Computed values

At the r2SCAN level, cubic AlCs₃F₆ (-0.5% [110] uniaxial strain) shows a volume of 19.9 Å³/atom. Experiment gives unstrained AlCs3F6 (Fm-3m) a volume of 20.26 Å³/atom (diffraction).